r2SCAN run on CdHg2S3TeZn [No. 38] finished: formation energy = -0.49 eV/atom
evGW@r2SCAN run on Al3Cu3Se8Si [No. 81] finished: calculated smallest direct gap = 2.581 eV
vdW-DF2 run on BaSrTa2O6 [P4/mmm] finished: lowest optical phonon at the zone centre (negative if imaginary) = 77.28 cm⁻¹
r2SCAN+SOC run on Hg2SeS [C2/m] (remark: doubtful: it includes the strain energy of another functional's geometry) finished: formation energy = -0.18 eV/atom
HSEsol run on MgPt4Y [No. 216], on the lattice of MgYNi4 (remark: without LO-TO splitting) finished: highest zone-center phonon frequency = 425 cm-1
r2SCAN run on TiSiO4 [F-43m], -1.5% biaxial strain in the (001) plane finished: energy relative to the unstrained cell = 2.793 meV/atom, mean in-plane stress, positive in tension = -1.373 GPa
MACE-MPA-0 (machine-learned potential) run on Nb6NiRh [No. 200] finished: volume = 16.8 Å³/atom
HSE06 run on RhTi [No. 63] finished: formation energy = -0.93 eV/atom; vs measured: RhTi (phase not stated): formation enthalpy -143 kJ/mol (calorimetry at 1400 K, high-temperature mixing calorimetry)
mBEEF run on bcc Ta finished: volume = 17.3 Å³/atom; vs measured: volume 18.01 Å³/atom (diffraction)
LDA run on AlPt3 [No. 221], -1.6% biaxial strain in the (110) plane (remark: without LO-TO splitting) finished: highest zone-center phonon frequency = 259 cm-1
GW (G₀W₀@HSE06) run on chalcopyrite CuGaS2, +1.5% biaxial strain in the (001) plane, other dimensions held finished: calculated band gap = 1.99 eV; vs measured: unstrained CuGaS2 (chalcopyrite, I-42d): band gap 2.5 eV
MACE-MPA-0+D3(BJ) (machine-learned potential) run on Ga6Se5S [P3m1] (remark: without LO-TO splitting) finished: highest zone-center phonon frequency = 314 cm-1
SCAN+rVV10 run on AsAu2O8P [No. 5], +3.6% uniaxial strain along [010], other dimensions held (remark: doubtful: it relaxed to a cell whose proportions differ from the given one's by over 8%) finished: calculated smallest direct gap = 2.529 eV
r2SCAN+D3(BJ) run on CdI2-type HfSe2, -1% uniaxial strain along [11-20] finished: volume = 24.9 Å³/atom
CHGNet 0.3.0 (machine-learned potential) run on CoPd3 [P4/mmm], +2% biaxial strain in the (001) plane finished: energy relative to the unstrained cell = 2.631 meV/atom, mean in-plane stress, positive in tension = 1.425 GPa
optB88-vdW run on Ge2SnSr2 [No. 10] finished: volume = 29.6 Å³/atom